crystal  symmetry  case  theory  remark  magnetic moment [μB/atom]  measured
LuCo5  P6/mmm  -  r2SCAN  -  1.3  -
MgFe2O3 (magnesium iron oxide)  Immm, No. 71  on the lattice of MgCu2O3  PBEsol  -  1.3  -
Sr2Cr3As2O2  I4/mmm  spins alternating (100) planes  HSE06  -  0.0  -
intermetallic VFe  P4/mmm, No. 123  -  r2SCAN  doubtful  0.9  VFe (CuZn type, Pm-3m): saturation moment per atom 0.49 μB (0 K, ordered state)
Ba3Mn2O5 (barium manganese oxide)  Immm, No. 71  on the lattice of Ba3Cu2O5  r2SCAN  -  0.7  -
intermetallic CoIn4  Im-3m, No. 229  -  MS0  -  0.2  -
V4Cd5O12 (vanadium cadmium oxide)  C2/c, No. 15  on the lattice of V4Mn5O12  PBEsol  -  0.3  -
HCoOCl  P63mc, No. 186  spins up-down-up-down  PBEsol  -  0.0  -
NiTiO3 (nickel titanium oxide)  Pnma, No. 62  -  PBEsol  -  0.4  NiTiO3 (R-3): saturation moment per atom 0.446 μB (in a saturating field, 1.5 K, pulsed-field magnetisation)
Pb2FeTaO6 (lead iron tantalum oxide)  P4/mmm, No. 123  -  PBEsol  not the ground state  0.4  -
intermetallic ZrMnIr  Imma, No. 74  +1.5% biaxial strain in the (001) plane, other dimensions held  PBEsol  -  0.0  -
Fe2Co2Pt5Au3  Cm  -  PBEsol  -  1.0  -